{"compound": "SrPa2O6", "space_group": "P4/mmm", "method": "r2SCAN", "ρ [g/cm3]": 6.73, "cohesive energy Ec [eV per atom]": 7.20}
{"compound": "Cs2AgNbSe4", "space_group": "Fddd", "method": "HSE06", "enthalpy of formation [eV per atom]": -1.1}
{"compound": "Al2Sc", "space_group": "P63/mmc", "method": "r2SCAN", "ρ [g/cm3]": 3.05, "decomposition energy (negative if stable) [meV per atom]": 6, "cohesive energy Ec [eV per atom]": 4.26, "DOS at the Fermi level [per eV per atom]": 0.56, "expt.": "Al2Sc (Fd-3m): density = 3.017 g/cm³ (X-ray density)"}
{"compound": "Bi2SrO4Cl", "space_group": "P4/mmm", "method": "r²SCAN+rVV10", "remark": "the magnetic order is undecided", "maximum local magnetic moment [μ_B]": 0.23, "magnetization [T]": 0.08, "absolute DOS spin polarization at EF [%]": 84, "magnetic energy difference ΔE = E_other − EFM (lowest-energy other order) [meV per magnetic atom]": 0.0}
{"compound": "Pb2O3", "space_group": "P6322", "method": "HSE06", "calculated E_gap [eV]": 2.7}
{"compound": "MnLi5N4", "space_group": "Pmmn", "system": "compare: mixture", "method": "PBEsol against the same mixture", "energy above the competing phase assemblage at the GGA-PBEsol level [meV per atom]": -39}
{"compound": "TaBO4 (tantalum borate)", "space_group": "I41/amd", "method": "r²SCAN, of the electrons alone", "n": 2.186, "n_max − n_min": 0.005}
{"compound": "VBa2SeS4", "space_group": "P-1", "method": "r²SCAN+rVV10", "ρ [g/cm3]": 4.00, "decomposition energy (negative if stable) [meV per atom]": 10, "cohesive energy Ec [eV per atom]": 4.74}
{"compound": "AlCuNaF6", "space_group": "P4mm", "method": "r2SCAN", "ρ [g/cm3]": 3.40, "cohesive energy Ec [eV per atom]": 4.50}
{"compound": "AcNaCs2I6", "space_group": "P21/c", "method": "r²SCAN+rVV10", "calculated E_gap [eV]": 3.9}
{"compound": "CaLiSb", "space_group": "P-62m", "method": "r2SCAN", "incompressibility [GPa]": 39}
{"compound": "FeMnBa2O6", "space_group": "C2", "method": "r²SCAN+U", "magnetization M [μ_B/atom]": 0.0}
{"compound": "BaZnSn", "space_group": "P63/mmc", "method": "r²SCAN+rVV10", "G-modulus [GPa]": 30, "modulus of elasticity [GPa]": 73}
{"compound": "cubic antiperovskite ZnNi3N", "method": "r2SCAN", "magnetization M [μ_B/atom]": 0.0}
{"compound": "BaPdI4O12", "space_group": "P1", "method": "HSE06", "calculated E_gap [eV]": 3.9, "expt.": "band gap = 1.97 eV (UV-vis diffuse reflectance)"}
{"compound": "Li2ZnIn2S5", "space_group": "P-1", "system": "element: Zn", "method": "PET-MAD, harmonic (on a structure that the potential relaxed and DFT didn't)", "wavenumber of the lowest-lying q = 0 optical phonon computed with an ML potential (negative for an unstable mode) [cm^-1]": 52, "ω_max(Γ) (MLIP, no LO-TO splitting) [cm^-1]": 301, "MLIP-predicted frequency of the softest cell-doubling mode (negative for an unstable mode) [cm^-1]": 21, "MLIP minimum phonon frequency ω_min (negative if imaginary, otherwise 0) [cm^-1]": 0, "highest phonon frequency from a machine-learned interatomic potential [cm^-1]": 341, "MLIP-predicted mean phonon wavenumber [cm^-1]": 179}